Computed values

compound & space group & case & theory & volume [Å³/atom] & experiment \\
\hline
A15 V3Pb & Pm-3n & - & MS2 & 15.3 & volume = 15.04 Å³/atom (diffraction) \\
α-plumbic oxide & Pbcn & - & PET-OMat-S (machine-learned potential) & 14.4 & volume = 13.49 Å³/atom (diffraction) \\
Be (beryllium) & P42/mnm & - & DFT-PBEsol & 8.0 & Be (P63/mmc): volume = 8.11 Å³/atom (diffraction) \\
K3NaCr2O8 & P-3m1 & at 6 GPa & DFT-PBEsol & 13.6 & K3NaCr2O8 (P-3m1) at ambient pressure: volume = 15.97 Å³/atom (diffraction) \\